PtSn (space group Pm-3m) by MS0 => volume 18.0 Å³/atom; vs lab value: PtSn (P63/mmc): volume = 19.91 Å³/atom (diffraction)
Al$_{3}$Ga$_{4}$NAs$_{6}$ (space group R3m) by HSE06 => volume 21.0 Å³/atom
NbSi$_{5}$CGe$_{5}$ (space group P3m1) by PBEsol => volume 19.7 Å³/atom
SnCaAs$_{2}$O$_{8}$ (space group C2/m) by PBEsol => volume 13.6 Å³/atom
FeS (space group P6$_{3}$/mmc) by LAK => volume 13.4 Å³/atom; vs lab value: FeS (P-62c): volume = 15.09 Å³/atom (diffraction)
Cr$_{2}$Se$_{3}$ (space group P$\bar{3}$1c), ε$_{biax}$ = +1% in the (0001) plane by PBEsol => volume 19.5 Å³/atom; vs lab value: unstrained Cr2Se3 (R-3): volume = 19.49 Å³/atom (diffraction)
Ni$_{2}$Rh$_{5}$ (space group I4/mmm), external pressure of 2 GPa by PBEsol => volume 12.6 Å³/atom
MgHfPd2 (space group Fm-3m) by PBEsol => volume 16.6 Å³/atom
TiSn$_{2}$O$_{4}$ (space group P4$_{2}$/mbc), ε$_{biax}$ = +1.5% in the (001) plane by PBEsol => volume 15.6 Å³/atom
CuAg$_{3}$S$_{2}$ (space group I4$_{1}$/a), ε$_{biax}$ = +1.6% in the (001) plane by r2SCAN => volume 19.5 Å³/atom; vs lab value: unstrained CuAg3S2 (I41/amd): volume = 18.41 Å³/atom (diffraction)
SnAg$_{2}$SbSe$_{4}$ (space group P2/m) by r2SCAN => volume 23.4 Å³/atom
ordered Cs$_{1.5}$Rb$_{0.5}$Se (space group Ibam) by HSE06 => volume 48.7 Å³/atom
PbSnZnSe3 (space group I4mm) by r2SCAN => volume 26.2 Å³/atom
Co$_{7}$Cr (space group P4/mmm) by PBEsol (remark: doubtful) => volume 10.3 Å³/atom
ordered Ti$_{0.75}$Zr$_{0.25}$Ru (space group C2/m) by PBEsol => volume 14.8 Å³/atom
Cd$_{5}$Y$_{4}$La (space group P4/mmm) by PBEsol => volume 25.7 Å³/atom